DFT results

At the r²SCAN+D3(BJ) level, TaSn3SSe7 in Pm shows an enthalpy of formation of -0.56 eV per atom.
According to hybrid DFT (HSE06), Cr4SnS8 in F-43m (remark: doubtful: it includes the strain energy of another functional's geometry) has an enthalpy of formation of -0.89 eV per atom.
According to SevenNet-l3i5 (machine-learned potential), YGaCu2O4 in Imm2 has an enthalpy of formation of -1.78 eV per atom.
Experimentally, Mo3Si (Pm-3n) has a formation enthalpy of -116.4 kJ/mol (298 K, Knudsen effusion). According to PET-OMat-S (machine-learned potential), Cr3Si-type trimolybdenum silicide has an enthalpy of formation of -0.33 eV per atom.
According to PET-OMat-S (machine-learned potential), Nb2Au12ZnNi in I4/mmm has an enthalpy of formation of 0.05 eV per atom.
At the DFT (PBEsol) level, SrCuGa2Al in I-4m2 shows an enthalpy of formation of -0.37 eV per atom.
At the DFT (r2SCAN) level, Fr3YLu2S6 in C2/m shows an enthalpy of formation of -2.08 eV per atom.
According to HSE06+D3(BJ), a freestanding sheet of HfTiSe4 in C2/m (1 monolayer) (remark: doubtful: it includes the strain energy of another functional's geometry) has an enthalpy of formation of -1.23 eV per atom.
According to MACE-MPA-0 (machine-learned potential), LaSO in Cmce has an enthalpy of formation of -2.75 eV per atom.
At the WC level, TiVC in I-42d (remark: doubtful: it includes the strain energy of another functional's geometry) shows an enthalpy of formation of -0.64 eV per atom.
At the PET-MAD-S 1.6 (machine-learned potential) level, AcTlSe2 in R-3m shows an enthalpy of formation of -1.61 eV per atom.
At the DFT (PBEsol) level, Cs3Na5Te8 in Cm shows an enthalpy of formation of -0.70 eV per atom.